Computed values

evGW0 from PBE gives HfZrSe2S4 (space group Pm) a minimum vertical QP gap in eigenvalue-only self-consistent GW with fixed W (evGW0) of 1.68 eV.
r²SCAN gives Na3Hg6Sn4F23 (space group P1) a ρ of 6.00 g/cm3, a formation energy with respect to competing phases of 29 meV/atom and an E_coh of 3.42 eV/atom.
LDA gives CaGe3 (space group #63) an enthalpy of formation of -0.3 eV/atom.
r²SCAN gives calcium thioaluminate (space group #82) a hydrostatic charge constant (dh) of 0.0 pC/N, a maximum shear piezoelectric coefficient of 129.3 pC/N and a largest squared coupling factor of the thickness-shear mode of 32.7 %.
r²SCAN predicts that Pt5SnGe (space group #123) has an enthalpy of formation of -0.4 eV/atom.
HSE predicts that KCdSb (space group #129) has a calculated bandgap energy of 0.3 eV.
r2SCAN+rVV10 predicts that gallium monosulfide (space group #12) has an atomic volume of 23 Å³ per atom. In the lab, GaS (P63/mmc) shows a volume of 21.57 Å³/atom (diffraction).
r²SCAN predicts that ThPtGe (space group #216) has an enthalpy of formation of -0.7 eV/atom.
r²SCAN gives tungsten(V) oxytribromide (space group #12) (remark: without LO-TO splitting) a highest Γ-point phonon frequency of 464 cm-1.
r2SCAN+rVV10 gives WSeS (space group P-3m1) an atomic volume of 20 Å³ per atom.
DD-r2SCANH with spin-orbit coupling gives Cs2SiAsP (space group #12) a calculated bandgap energy of 2.4 eV.
r²SCAN predicts that K2Li3InO4 (space group P-1) has a magnetic moment of 0.0 μB per atom.
r²SCAN predicts that NiSbSe (space group #198) has an atomic volume of 19 Å³ per atom. Experimentally, it has a volume of 18.79 Å³/atom (diffraction).
HSE predicts that NaCaBO3 (space group #12) has a calculated bandgap energy of 4.8 eV.
r2SCAN+rVV10 predicts that WNSCl (space group #5) has a ρ of 5.79 g/cm3, a formation energy with respect to competing phases of 380 meV/atom and an E_coh of 4.83 eV/atom.
GGA-PBEsol predicts that NaBe2As2 (space group #139) (wavelength: 633, thickness: 10) has a lowest plasma energy ħω_p over all polarisations of 0.54 eV, an intermediate principal plasma energy normalized to the largest of 1, an optical transmission window width above the lowest-energy plasmon of 1.01 eV, a reflectance at 633 nm of 67 %, a plasmonic figure of merit −ε′/ε″ at 633 nm of 0.00 and a lightness index L* of 73.